When the (001) surface of orthorhombic CsPbBr3 [Pnma] (ending in Br over Cs, from the bulk band edges) is calculated with r2SCAN+rVV10, the ionisation energy is 6.10 eV. In the lab, CsPbBr3 (Pnma) shows an ionisation energy of 5.8 eV (film).